Computed values

At the DFT-r2SCAN level, FeRh5 (space group P2/m) shows a cell volume per atom of 14 Å^3/atom.
At the DFT-HSE06 level, rhombohedral LaFeO3 (remark: doubtful: it includes the strain energy of another functional's geometry) shows an enthalpy of formation of -2.7 eV atom⁻¹. Experiment gives LaFeO3 (Pnma) a formation enthalpy of -1374 kJ/mol (298 K).